1. indium(III) phosphide (InP) in I4/mcm, tetragonal: r²SCAN volume per atom 21.0 A^3/atom [experiment: InP (F-43m): volume = 25.27 Å³/atom (diffraction)]
2. LaBiAl2O6 in I-42m: PBE0@PBE calculated energy band gap 4.51 eV
3. LiNbO3-type manganese metastannate, under biaxial strain of -2% in the (0001) plane: SevenNet-l3i5 (machine-learned potential) volume per atom 12.1 A^3/atom [experiment: unstrained MnSnO3 (R-3): volume = 12.02 Å³/atom (diffraction)]
4. HfWO5 in I4mm, tetragonal: LDA CBM effective mass 0.42 mₑ
5. ordered Sn0.5Ge0.5Se in Cmc21, orthorhombic, under biaxial strain of +1.6% in the (100) plane: optB86b-vdW calculated energy band gap 0.34 eV
6. YCo3B2 in P6/mmm, +3% biaxial strain in the (0001) plane: LDA near-Fermi-level density of states (DOS, window half-width ≈ 0.2 eV) 0.568 states/eV per atom
7. Al8Te2Se3S3 in P3m1: PBE+D3(BJ) CBM effective mass 0.50 mₑ
8. In2PAs in P3m1: GGA-PBE VRH shear modulus G 27.13 GPa, Hill-averaged Young's modulus 69.54 GPa, C11 91.89 GPa, C12 38.25 GPa, C13 27.56 GPa, C33 107.6 GPa